GGA-PBEsol predicts that MnCoGe [I4mm] (remark: doubtful) has a bulk elastic modulus of 164 GPa.
HSE06 hybrid DFT gives Sr₂Sc₂O₅ [P4/mmm] ([100] axis strained uniaxially by -3%) a computed direct band gap of 3.584 eV, a strain energy per atom of 0.568 meV atom⁻¹ and an applied uniaxial stress (σ > 0 for tension) of -0.531 GPa.
GGA-PBEsol gives HfCuGa₂ [Cmcm] (remark: without LO-TO splitting) a highest optical phonon frequency at Γ of 258 cm-1.
r²SCAN+D3(BJ) predicts that tetragonal BiOI [P4/nmm] has a bulk elastic modulus of 35 GPa.
GGA-PBEsol gives Ta₂TiGe [Cmcm] (remark: without LO-TO splitting) a highest optical phonon frequency at Γ of 276 cm-1.
GGA-PBEsol gives GeC [R3m] (on the lattice of SiC) a computed direct band gap of 3.621 eV.
DFT-LDA predicts that MnPtNi2 [P4/mmm] has a mean density of states in a window of roughly ±0.2 eV centred on E_F of 1.260 states/eV per atom, a spin polarisation in the vicinity of the Fermi level of 27.16 %, an isotropic shear modulus μ (Hill approximation) of 112.2 GPa, a VRH Young's modulus of 291.8 GPa, a stiffness matrix element C11 of 346.0 GPa and a stiffness matrix element C12 of 203.5 GPa.
rVV10 gives gray As ([11̄00] axis strained uniaxially by +2%) a lowest q = 0 optical phonon frequency ν_opt (minus sign if imaginary) of 164.9 cm-1.
GGA-PBEsol predicts that Co2Ir2CuRu2 [Pm] has a mean density of states in a window of roughly ±0.4 eV centred on E_F of 1.114 states/eV per atom, a spin polarisation in the vicinity of the Fermi level of -18.03 % and a largest local spin magnetic moment μ_spin of 1.776 Bohr magnetons.
DFT-LDA predicts that Sc₄CSeS₂ [Cmme] has a mean density of states in a window of roughly ±0.4 eV centred on E_F of 0.376 states/eV per atom.
vdW-DF3-opt2 predicts that SrI₂ [P6₃/mmc] has a formation energy of -1.89 eV atom⁻¹. Experiment gives SrI2 (SrI2 type) a formation enthalpy of -561 kJ/mol, or -1.94 eV/atom.
PBEsol+DMFT predicts that HfZr₂TiN₄ [Pmmm] has a long-time d-shell moment in the paramagnet (maximum over sites) of 0.172 Bohr magnetons, a maximum short-time (τ = 0) d-shell moment of 1.460 Bohr magnetons and an effective mass enhancement of 1.119.
MACE-MPA-0 (machine-learned potential) gives Hf₅Bi₄ [I4/m] a lowest q = 0 optical phonon frequency ν_opt (minus sign if imaginary) of 42.49 cm-1.
GGA-PBEsol predicts that ScIrRuB₂ [I4̄m2] has a bulk elastic modulus of 215 GPa.
r2SCAN meta-GGA predicts that Mg₂CdZnS₄ [P3m1] (under biaxial strain of +2.4% in the (0001) plane) has an atomic volume of 23.1 A^3/atom.
SevenNet-0 (machine-learned potential) predicts that MnNi10 [C2/m] (+3.6% uniaxial strain along [010]) has a strain energy per atom of 6.103 meV atom⁻¹ and an applied uniaxial stress (σ > 0 for tension) of 5.173 GPa.
PBEsol+DMFT predicts that Ti₂Ru₃Ni₂Al₃ [P4mm] has a long-time d-shell moment in the paramagnet (maximum over sites) of 0.071 Bohr magnetons, a maximum short-time (τ = 0) d-shell moment of 1.575 Bohr magnetons and an effective mass enhancement of 1.154.
GGA-PBEsol gives Au₂InSb [P1̄] a formation energy of -0.13 eV atom⁻¹.
GGA-PBEsol predicts that Al₃Te₂Se₂ [C2/m] (under biaxial strain of +0.75% in the (100) plane) has a mean density of states in a window of roughly ±0.2 eV centred on E_F of 0.222 states/eV per atom, a strain energy per atom of 0.816 meV atom⁻¹ and a mean in-plane stress σ_∥ (positive = tensile) of 0.784 GPa.
evGW0@PBEsol predicts that MoSe2 [P-6m2] (at 2 GPa) has a computed energy gap of 1.16 eV. Experimentally, MoSe2 (2H, P63/mmc) at ambient pressure has a band gap of 1.16 eV (single crystal, 300 K, FTIR transmission).
r2SCAN meta-GGA predicts that Cs₂SiCl₅Br [I4mm] has an atomic volume of 30.9 A^3/atom.
r²SCAN+D3(BJ) predicts that Bi₃SbSeTe₅ [Pm] (under biaxial strain of -0.5% in the (001) plane) has an atomic volume of 33.3 A^3/atom.
HSE06 hybrid DFT predicts that CuZnHgBSe₄ [I4̄] ([100] axis strained uniaxially by +1%) has a computed direct band gap of 1.271 eV and a m_h* (harmonic average over directions) of 0.299 m₀.
r2SCAN meta-GGA gives Sn₂AsTeSe₃ [C2] a theoretical density of 5.577 g/cm^3, an average nearest-neighbor distance of 2.715 Å, an a-axis lattice constant of 13.80 Å, a b-axis length of 8.256 Å, a lattice constant c of 9.730 Å and a lattice parameter β (conventional cell) of 133.3 °.
PET-OMat-S (machine-learned potential) predicts that Cd₄La₃LuPd₈ [R3̄m] (remark: without LO-TO splitting) has a highest optical phonon frequency at Γ of 177 cm-1.
GGA-PBEsol predicts that CoMn₂VO₆ [R3] (remark: doubtful; without LO-TO splitting) has a highest optical phonon frequency at Γ of 591 cm-1.
PBEsol+D3(BJ) predicts that In₂Sn₇ [P3̄1m] has a computed energy gap of 0.00 eV.
r2SCAN meta-GGA gives ScIn₂GaN₄ [Cmmm] a m_e* of 0.16 m₀.
PET-OMAD-S (machine-learned potential) gives Hf₃SiC [Cmcm] (under biaxial strain of -2.4% in the (001) plane) an atomic volume of 15.6 A^3/atom.
DFT-LDA gives Cd2SeTe [P-4m2] (+1% uniaxial strain along [100]) a m_h* (harmonic average over directions) of 0.106 m₀, a strain energy per atom of 0.416 meV atom⁻¹ and an applied uniaxial stress (σ > 0 for tension) of 0.442 GPa.
HSE12s gives Ti₄Si₃O [Cmmm] a mean density of states in a window of roughly ±0.2 eV centred on E_F of 0.316 states/eV per atom.
r²SCAN+D3(BJ) predicts that H4GeNI3 [R3] (remark: doubtful: it relaxed to a cell whose proportions differ from the given one's by over 8%) has a formation energy of -0.54 eV atom⁻¹.